First-principles data

AlB3N2P2 (#156)
functional: rev-vdW-DF2
E_f: -0.24 eV/atom

ordered Cd0.5Zn0.5S (#156), -3% biaxial strain in the (0001) plane
functional: r2SCAN
min. optical phonon freq. at Γ (imag. as negative): 26.92 cm-1
mean electronic dielectric constant ε∞: 5.565
direction-averaged n(0): 2.359

Al2ScYO6 (#14), at 5 GPa
functional: PET-OMAD-S+D3(BJ) (machine-learned potential)
volume per atom: 10.7 Å³ per atom

ordered Sn0.5Ge1.5SiN4 (#6), -1.5% uniaxial strain along [100]
functional: PBE
length of lattice vector a: 7.893 Å
length of lattice vector b: 3.105 Å
length of lattice vector c: 8.142 Å
crystallographic density Dx: 4.797 g/cm3
mean nearest-neighbor separation: 1.811 Å
min. N–1NN distance: 1.750 Å

LaTiAl2O6 (I-42m), at 1.5 GPa
functional: SCAN
effective mass of electrons: 1.36 m0

cryolite-type LuNa3F6 (#14)
functional: r2SCAN
crystallographic density Dx: 4.360 g/cm3
mean nearest-neighbor separation: 2.164 Å
length of lattice vector a: 5.655 Å
length of lattice vector b: 5.859 Å
length of lattice vector c: 9.833 Å
conventional unit cell angle β: 123.2 deg

VZrN2 (#166)
functional: r2SCAN+rVV10
electronic density of states near the Fermi level (within about 0.2 eV): 0.487 states/eV per atom
mean magnitude of the group velocity on the Fermi surface: 4.278 10⁵ m/s

W2O3S3 (Cmm2), at 4 GPa
functional: r2SCAN
remark: doubtful
electronic density of states near the Fermi level (within about 0.2 eV): 0.099 states/eV per atom

Mg2MoN2I (P-6m2)
functional: rSCAN
calculated energy gap: 0.00 eV

Cs2Mn2ZnO4 (C2/c)
functional: PBE+U
net magnetic moment μ: 0.00 μB per atom

BiTlS2 (#166)
functional: r2SCAN
volume per atom: 27.3 Å³ per atom
measured: volume 26.59 Å³/atom (295 K, diffraction)

ordered Ge0.5Si2.5N4 (#6), -1% biaxial strain in the (010) plane
functional: PBEsol
effective mass of electrons: 0.49 m0

rock-salt RbCl (#225), -3% biaxial strain in the (001) plane
functional: PBEsol
volume per atom: 33.2 Å³ per atom
measured: unstrained RbCl (Fm-3m): volume 35.60 Å³/atom (diffraction)

Cs2KAgF6 (Fm-3m)
functional: r2SCAN
calculated energy gap: 0.00 eV

DyYMn2O6 (P3)
functional: PBE+U
length of lattice vector a: 6.218 Å
length of lattice vector c: 11.54 Å

Co3Pd (Imm2), -3% uniaxial strain along [100]
functional: PBEsol
net magnetic moment μ: 1.36 μB per atom